{"compound": "gamma-CuTi-type TiAg(101)", "system": "d_slab = 5.4 Å", "method": "EAM (force field)", "surface energy σ [J/m²]": 1.30}
{"compound": "tetragonal NbRu2Fe", "space_group": "P4/mmm", "system": "neutral Ru-site vacancy (V_Ru), supercell size: 32 atoms", "method": "BEEF-vdW", "N(E) within ~0.4 eV of EF [states/eV per atom]": 0.857, "spin polarization ratio near the Fermi energy [%]": -32.86, "total magnetic moment per cell [Bohr magnetons]": 32.69, "highest spin moment of any atom [Bohr magnetons]": 3.131}
{"compound": "Ba3Ag4Sn2", "space_group": "C2/m", "method": "r2SCAN", "N(E) within ~0.2 eV of EF [states/eV per atom]": 0.530}
{"compound": "wolframite-type magnesium tungstate", "system": "Cu-on-Mg substitution (Cu_Mg), 12.5% Cu doping", "method": "mTASK", "highest spin moment of any atom [Bohr magnetons]": 0.738}
{"compound": "rhombohedral CsClF6", "space_group": "R-3m", "method": "PBEsol", "VRH shear modulus G [GPa]": 3.36, "Young's modulus (Voigt–Reuss–Hill average) [GPa]": 9.11, "elastic modulus C11 [GPa]": 18.97, "elastic modulus C12 [GPa]": 7.45, "elastic modulus C13 [GPa]": 7.05}
{"compound": "hexagonal CaHgO2(11-20)", "space_group": "P6_3/mmc", "system": "d_slab = 5.3 Å", "method": "HISS", "IP [eV]": 5.91}
{"compound": "tetragonal CoNi5Cu4", "space_group": "P4/mmm", "method": "HSE06", "N(E) within ~0.2 eV of EF [states/eV per atom]": 0.365, "spin polarization ratio near the Fermi energy [%]": -43.33, "highest spin moment of any atom [Bohr magnetons]": 2.250}
{"compound": "tetragonal Pb3Sn2SeTe4", "space_group": "I4/mmm", "method": "HSE06", "ΔEf [eV/atom]": -0.40}
{"compound": "stannite-type CuZn2InS4", "system": "Ga-on-Zn substitution (Ga_Zn), 1/8 substitution", "method": "r2SCAN", "energy of substitution [eV]": 1.63}
{"compound": "cubic In4SbP3", "space_group": "P-43m", "method": "WC", "remark": "doubtful: it includes the strain energy of another functional's geometry", "energy relative to the composition-weighted average of InP and InSb in their F-43m forms [meV per atom]": 40.30}
{"compound": "rhombohedral CoNiCu3", "space_group": "R3m", "method": "MACE-MPA-0 (machine-learned potential)", "ΔEf [eV/atom]": 0.06}
{"compound": "Rh5GaS8", "space_group": "I-4m2", "system": "neutral Rh vacancy (6-fold site), 28-atom cell, from the pure elements", "method": "PBEsol", "energy of formation [eV]": 1.43}
{"compound": "trigonal In6TeS3Se2", "space_group": "P3m1", "method": "r2SCAN+D3(BJ)", "a [Å]": 4.000, "lattice parameter c [Å]": 25.04}
{"compound": "orthorhombic Sr3Rh8B6", "space_group": "Fmmm", "system": "neutral Rh-site vacancy (V_Rh) (site 2 of 3), supercell size: 34 atoms", "method": "r2SCAN", "average outward movement of the atoms coordinating the defect site [Å]": 0.096, "maximum host-atom displacement Δr_max [Å]": 0.266}
{"compound": "orthorhombic Mg6Pt8ZnCd", "space_group": "Cmmm", "method": "PBEsol", "ΔEf [eV/atom]": -0.73}
{"compound": "tetragonal Mg4AuCu", "space_group": "I422", "system": "neutral Au-site vacancy (V_Au), supercell size: 48 atoms", "method": "LDA", "N(E) within ~0.4 eV of EF [states/eV per atom]": 0.376}
{"compound": "α-cristobalite germanium dioxide", "system": "Pt-on-Ge substitution (Pt_Ge), 1/8 substitution", "method": "PBEsol", "total magnetic moment per cell [Bohr magnetons]": 2, "highest spin moment of any atom [Bohr magnetons]": 0.730}
{"compound": "hexagonal WMoSe3Te", "space_group": "P-6m2", "system": "neutral Se-site vacancy (V_Se) (site 1 of 3), 48-atom simulation cell, with respect to the elemental phases", "method": "r2SCAN+rVV10", "energy of formation [eV]": 3.45}
{"compound": "body-centered cubic niobium", "system": "substitutional Cr atom (Cr_Nb), 1/32 substitution", "method": "SevenNet-l3i5 (machine-learned potential)", "energy of substitution [eV]": 0.67}
{"compound": "YSiTe3", "space_group": "P-31m", "system": "sheet, 3 layers", "method": "r2SCAN+rVV10", "IP [eV]": 5.92}
{"compound": "pyrite-type magnesium ditelluride", "method": "r2SCAN", "volume [A^3/atom]": 29.6, "experiment": "volume 28.89 Å³/atom (diffraction)"}
{"compound": "orthorhombic WAlO4(100)", "space_group": "Cmmm", "system": "d_slab = 12.7 Å", "method": "HSE06", "remark": "doubtful: it includes the strain energy of another functional's geometry", "surface energy σ [J/m²]": 2.12}
{"compound": "BaSrZnP2", "space_group": "Cmc21", "method": "PET-MAD-S 1.6 (machine-learned potential)", "ΔEf [eV/atom]": -1.14}
{"compound": "tetragonal USbBi", "space_group": "P4/nmm", "method": "PBEsol", "a [Å]": 4.354, "lattice parameter c [Å]": 8.630}